First-principles data

[PBEsol] zinc-blende SiGe [F-43m], +3.6% uniaxial strain along [001], other dimensions held: calculated band gap = 0.34 eV; vs lab value: Si0.5Ge0.5 (alloy, amorphous): optical gap = 1.45 eV (film, hydrogenated a-Si,Ge:H, about 50 at.% Ge, glow discharge, Tauc plot)
[PBEsol] KAgSe [P4/nmm], +1.8% shear deformation between [001] and [110]: calculated band gap = 0.39 eV
[GAM] Sr2AuSb [P4/mmm] (remark: without LO-TO splitting): ω_max(Γ) = 134 cm⁻¹
[HSE06] Y2Ir2Zn [Immm]: near-Fermi-level density of states (DOS, window half-width ≈ 0.2 eV) = 0.405 states/eV per atom
[r²SCAN] PtPd2 [I4/mmm]: near-Fermi-level density of states (DOS, window half-width ≈ 0.2 eV) = 1.993 states/eV per atom, mean Fermi speed = 2.901 10⁵ m/s, VRH shear modulus G = 50.84 GPa, E_Hill = 141.4 GPa, elastic stiffness coefficient c11 = 310.8 GPa, elastic stiffness coefficient c12 = 147.1 GPa
[r²SCAN] orthorhombic cadmium stannate, (100) biaxial strain, ε = -1.2%: volume = 12.5 Å^3/atom; vs lab value: unstrained Cd2SnO4 (Pbam): volume = 12.51 Å³/atom (diffraction)
[PBEsol] ordered In0.2Ga0.2Al0.6N [R3m], (0001) biaxial strain, ε = +3%: volume = 12.1 Å^3/atom
[PBEsol] In2Al2PAs3 [R3m], +2.25% shear strain between [1-100] and [11-20] (remark: without LO-TO splitting): ω_max(Γ) = 365 cm⁻¹
[SOGGA] CaSr2Br6 [R-3m] (remark: doubtful: it includes the strain energy of another functional's geometry): formation energy from the elements = -2.18 eV atom⁻¹
[PBEsol] Co3CuAl2 [P4mm], (001) biaxial strain, ε = -1.5%: near-Fermi-level density of states (DOS, window half-width ≈ 0.2 eV) = 0.700 states/eV per atom, spin polarization ratio near the Fermi energy = -31.94 %, max. atomic spin moment ms = 1.374 Bohr magnetons, strain energy per atom = 2.505 meV atom⁻¹, average in-plane normal stress (+ tensile, − compressive) = -2.332 GPa
[r²SCAN] C54-titanium disilicide, -1.2% uniaxial deformation along [001]: largest Ti–ligand distance in the first coordination shell = 2.771 Å, mean transverse strain ε_trans = 0.223 %
[HSE06] K2CuCl [Cmcm]: near-Fermi-level density of states (DOS, window half-width ≈ 0.2 eV) = 0.182 states/eV per atom
[PBEsol] Ba2AgCuSb2 [P-6m2], with the lattice vectors of Ba2AgCuAs2: near-Fermi-level density of states (DOS, window half-width ≈ 0.2 eV) = 0.169 states/eV per atom
[r2SCAN+D3(BJ)] Rb2SrOsO6 [Fm-3m]: volume = 15.9 Å^3/atom
[MACE-MPA-0 (machine-learned potential)] β-zinc molybdate, +3% uniaxial deformation along [001]: volume = 11.6 Å^3/atom; vs lab value: unstrained ZnMoO4 (P-1): volume = 14.27 Å³/atom (diffraction)
[AM05] ilmenite-type magnesium titanate: volume = 10.4 Å^3/atom; vs lab value: volume = 10.25 Å³/atom (diffraction)
[optB86b-vdW] AuAlTe2 [I-42d]: volume = 30.2 Å^3/atom
[LDA] KAgTe [P-6m2]: formation energy from the elements = -0.61 eV atom⁻¹
[r²SCAN] ordered Mg0.2Hg0.8Se [R3m], with the lattice vectors of MgCd4Se5 (remark: without LO-TO splitting): ω_max(Γ) = 293 cm⁻¹
[HSE06] Cu3Sc2AlO6 [C2/m] (remark: doubtful: it includes the strain energy of another functional's geometry): energy relative to the composition-weighted average of CuAlO2 and CuScO2 in their R-3m forms = 32.61 meV atom⁻¹
[PBEsol] Pd2CuZn [Cmmm]: cell parameter a = 4.228 Å, b lattice parameter = 4.235 Å, c lattice constant = 5.933 Å, density = 10.68 g/cm3, mean NN distance = 2.582 Å, mean bond length at the Cu site for 12-fold coordination = 2.715 Å
[r²SCAN] Li2GeSeTe [P21/m] (remark: without LO-TO splitting): ω_max(Γ) = 403 cm⁻¹
[r²SCAN] ordered In0.5Al0.25Ga0.25S [P1]: direction-averaged hole mass mh (harmonic mean) = 0.570 m0, VRH shear modulus G = 23.28 GPa, E_Hill = 57.10 GPa, VRH Poisson's ratio = 0.226, longitudinal sound velocity vl (polycrystalline) = 4.092 km s⁻¹
[HSEsol] HfZrSi2O8 [I-4], -1.2% biaxial strain in the (001) plane: calculated minimum direct band gap = 6.344 eV
[r²SCAN] ScNi [Pm-3m]: near-Fermi-level density of states (DOS, window half-width ≈ 0.2 eV) = 0.619 states/eV per atom, mean Fermi speed = 6.518 10⁵ m/s, polarization-averaged intraband plasma energy = 6.587 eV, ⟨ρλ⟩ (orientational average) = 7.179 10⁻¹⁶ Ω m²
[PBEsol+D3] KZnSO4F [C2/c]: calculated minimum direct band gap = 4.309 eV
[r²SCAN] ZrZnAl2 [P4/mmm]: bulk resistivity at room temperature = 6.5 μΩ·cm
[LDA] SrSnSeTe [Pmm2]: calculated minimum direct band gap = 0.791 eV
[r²SCAN] Ni2CuAl [P4/mmm]: near-Fermi-level density of states (DOS, window half-width ≈ 0.2 eV) = 0.253 states/eV per atom, mean Fermi speed = 4.623 10⁵ m/s, polarization-averaged intraband plasma energy = 4.038 eV, free-carrier plasma energy in the ab plane = 3.471 eV, c-axis unscreened plasma energy = 4.983 eV, ⟨ρλ⟩ (orientational average) = 18.35 10⁻¹⁶ Ω m²
[GAM] CrGe4 [Im-3m]: volume = 19.3 Å^3/atom
[DD-r2SCANH] H3SBr [R3m], -3% uniaxial deformation along [1-100]: calculated band gap = 6.77 eV
[HSE06] ReIn [P6/mmm]: lowest zone-center optical phonon frequency (negative if imaginary) = 47.05 cm⁻¹